When AgS4Y5 (space group No. 12) is calculated with r2SCAN, the average volume per atom is 22.1 Å³ per atom.
We ran PBEsol on TaIr2Co (space group Ama2) and found that its average volume per atom is 13.8 Å³ per atom.
When Ge3MoNbSi (space group No. 38) is calculated with PBEsol, the average volume per atom is 15.0 Å³ per atom.
When AgBSe2 (space group No. 122) is calculated with MACE-MPA-0 (machine-learned potential), the average volume per atom is 19.5 Å³ per atom.
When S2Se3TeZn6 (space group No. 1) is calculated with Stillinger-Weber (force field), the average volume per atom is 22.8 Å³ per atom.
We ran PBEsol on FeNb2 (space group No. 140) and found that its average volume per atom is 15.2 Å³ per atom.
We ran MACE-MPA-0 (machine-learned potential) on Ba4HfSn2RuO12 (space group R-3m) and found that its average volume per atom is 15.3 Å³ per atom.
We ran LDA on zircon-type AsO4Y and found that its average volume per atom is 12.6 Å³ per atom. As measured, it has a volume of 12.40 Å³/atom (diffraction).
We ran PET-OMat-S+D3(BJ) (machine-learned potential) on CuInSTe (space group No. 1) and found that its average volume per atom is 25.0 Å³ per atom.
We ran PBEsol on NpS (space group No. 225) and found that its average volume per atom is 19.9 Å³ per atom.
When Co6Cu (space group No. 12) is calculated with MEAM (force field), the average volume per atom is 11.2 Å³ per atom.
We ran r2SCAN on anti-Ruddlesden–Popper Bi2Ca4O and found that its average volume per atom is 26.6 Å³ per atom.
We ran HSE06+D3 on CuGeO3 (space group No. 12) (remark: not the ground state) and found that its average volume per atom is 11.6 Å³ per atom. In the lab, CuGeO3 (Pmma) shows a volume of 11.98 Å³/atom (diffraction).
When HfZr2S6 (space group R-3) is calculated with r2SCAN+D3(BJ), the average volume per atom is 22.6 Å³ per atom.
When Cs4LiAg3Ti2Te8 (space group C2) is calculated with PBEsol, the average volume per atom is 34.7 Å³ per atom.
When CdCu4Ge2Se8Zn (space group No. 38) is calculated with BEEF-vdW, the average volume per atom is 23.9 Å³ per atom.
When HgS (space group No. 5) is calculated with PET-OMAD-S+D3(BJ) (machine-learned potential), the average volume per atom is 21.5 Å³ per atom. When HgS (F-43m) is measured, the volume is 25.05 Å³/atom (diffraction).
We ran PBEsol on In8SSe3 (space group No. 8) and found that its average volume per atom is 25.4 Å³ per atom.
When Ag2Au3Pt2 (space group No. 12) is calculated with EAM (force field), the average volume per atom is 16.1 Å³ per atom.
We ran PET-OMat-S (machine-learned potential) on MoNb2W (space group No. 123) and found that its average volume per atom is 17.0 Å³ per atom.
We ran r2SCAN+D3(BJ)-ATM on As2BaCaCd (space group No. 36) and found that its average volume per atom is 28.0 Å³ per atom.
We ran PBEsol on hexagonal Pt3U and found that its average volume per atom is 17.3 Å³ per atom. When it is measured, the volume is 17.62 Å³/atom (diffraction).
When Al2As4GaIn2Sb (space group No. 44) is calculated with PET-OMat-S+D3(BJ) (machine-learned potential), the average volume per atom is 26.2 Å³ per atom.
When Cr2HfN5Zr2 (space group No. 12) is calculated with PET-OMat-S (machine-learned potential), the average volume per atom is 10.9 Å³ per atom.
When B2LuO6Sc (space group No. 148) is calculated with r2SCAN, the average volume per atom is 10.6 Å³ per atom.
We ran MACE-MPA-0 (machine-learned potential) on Sr2CdSb2 (space group Cmc21) and found that its average volume per atom is 33.8 Å³ per atom.
When Cd2Hg2Se5Zn (space group No. 8) is calculated with HSE06, the average volume per atom is 27.9 Å³ per atom.
When Co4Pd3 (space group No. 71) is calculated with MACE-MPA-0 (machine-learned potential), the average volume per atom is 13.0 Å³ per atom.
When BaBi2MgO5 (space group No. 71) is calculated with HSE06, the average volume per atom is 14.8 Å³ per atom.
We ran MACE-MPA-0 (machine-learned potential) on Ge2InKO6 (space group No. 15) and found that its average volume per atom is 14.0 Å³ per atom.
When NaBeP (space group P4/nmm) is calculated with vdW-DF3-opt1, the average volume per atom is 15.5 Å³ per atom.
We ran r2SCAN on BaCaO6ScTa (space group No. 216) and found that its average volume per atom is 13.5 Å³ per atom.